First-principles data

| Crystal | Symmetry | Case | Functional | Volume [Å³ per atom] | observed |
|---|---|---|---|---|---|
| tetragonal Y<sub>3</sub>HfCu<sub>2</sub> | P4/mmm, tetragonal | - | HSE06 | 23.2 | - |
| orthorhombic La<sub>2</sub>TeSeHF | Imm2, orthorhombic | - | r²SCAN+rVV10 | 21.9 | - |
| tetragonal AuCd<sub>2</sub>AlS<sub>4</sub> | I-42m, tetragonal | - | r²SCAN | 23.0 | - |
| cubic NbRhCo<sub>4</sub> | F-43m, cubic | - | HISS | 13.2 | - |
| tetragonal MgFeO<sub>2</sub> | I4<sub>1</sub>/amd, tetragonal | - | PBEsol | 9.4 | - |
| hexagonal CsSrCO<sub>3</sub>F | P-6m2, hexagonal | (11-20) in-plane biaxial strain of +1.5% | r²SCAN | 17.9 | - |
| Ba2SH2 | P-3m1 | at 3 GPa | r²SCAN | 24.1 | - |
| tetragonal Na<sub>2</sub>SrSbH | P4/mmm, tetragonal | - | PET-MAD-S 1.6 (machine-learned potential) | 23.6 | - |
| rhombohedral SrPdH<sub>6</sub> | R-3m, rhombohedral | - | WC | 9.8 | - |
| Zr3Al | P63/mmc | - | PBEsol | 20.4 | Zr3Al (Pm-3m): volume 21.18 Å³/atom (diffraction) |
| tetragonal CdHgSe<sub>2</sub> | P4/mmm, tetragonal | - | PBEsol+D3(BJ) | 21.8 | - |
| AgCdScSe3 | Cm | - | r²SCAN+D3(BJ)-ATM | 27.7 | - |
| tetragonal Ti<sub>3</sub>Pd<sub>2</sub>Zn | P4mm, tetragonal | - | r²SCAN+D3(BJ) | 15.2 | - |
| tetragonal ScRh<sub>2</sub>PtB | P4/mmm, tetragonal | - | PET-MAD-S 1.6 (machine-learned potential) | 14.1 | - |
| trigonal Zn<sub>6</sub>SSe<sub>4</sub>Te | P3m1, trigonal | - | PBEsol | 22.7 | - |
| tetragonal NaSr<sub>2</sub>SbO | P4/mmm, tetragonal | - | MACE-MPA-0 (machine-learned potential) | 25.0 | - |
| monoclinic Na<sub>2</sub>Ni<sub>2</sub>PdSe<sub>4</sub> | C2/m, monoclinic | - | PBEsol | 20.5 | - |
| rhombohedral strontium carbonate | R3m, rhombohedral | -0.75% [0001] uniaxial strain | BEEF-vdW | 13.6 | unstrained SrCO3 (Pnma): volume 12.95 Å³/atom (diffraction) |
| SrMg2In3Pd2 | Cm | - | r²SCAN+D3(BJ) | 22.4 | - |
| monoclinic tungsten diarsenide | C2/m, monoclinic | (010) in-plane biaxial strain of +1.2% | PET-OMat-S (machine-learned potential) | 17.6 | - |
| fluorite-type PtAl2 | Fm-3m | -2.4% uniaxial strain along [001] | PBEsol | 17.0 | unstrained PtAl2 (Fm-3m): volume 17.20 Å³/atom (diffraction) |
| rhombohedral Ag<sub>3</sub>AuS<sub>2</sub> | R-3m, rhombohedral | - | SCAN+rVV10 | 24.5 | Ag3AuS2 (P4132): volume 19.13 Å³/atom (diffraction) |
| Sc2N | R-3m | - | PBEsol | 15.7 | - |
| trigonal Sn<sub>3</sub>Pb<sub>3</sub>Si<sub>2</sub> | P3m1, trigonal | - | LDA | 30.6 | - |
| rhombohedral CdZn<sub>4</sub>Te<sub>5</sub> | R3m, rhombohedral | - | PET-OMAD-S (machine-learned potential) | 29.2 | - |
| Ta2RuAlN2 | P4/nmm | - | PET-MAD-S 1.6 (machine-learned potential) | 12.6 | - |
| tetragonal Y<sub>2</sub>LuAlO | P4/mmm, tetragonal | - | PBEsol | 19.9 | - |
| monoclinic YInGe<sub>2</sub>O<sub>7</sub> | C2, monoclinic | (001) in-plane biaxial strain of -2% | r²SCAN | 13.2 | - |
| trigonal Ca<sub>3</sub>Cu<sub>2</sub>Zn<sub>2</sub>P<sub>4</sub> | P-3m1, trigonal | -3% [0001] uniaxial strain | r²SCAN+rVV10 | 18.0 | unstrained Ca3Cu2Zn2P4 (P-3m1): volume 18.71 Å³/atom (diffraction) |
| monoclinic In<sub>4</sub>AlGaN<sub>6</sub> | Pm, monoclinic | - | HSE06 | 13.8 | - |
| sinoite (disilicon dinitride oxide) | - | (100) in-plane biaxial strain of +1.6% | PET-MAD-S 1.6 (machine-learned potential) | 12.2 | unstrained Si2N2O (Cmc21): volume 11.70 Å³/atom (diffraction) |
| hexagonal Sc<sub>3</sub>CuZn<sub>3</sub>Si<sub>2</sub> | P-62m, hexagonal | - | r²SCAN | 16.2 | - |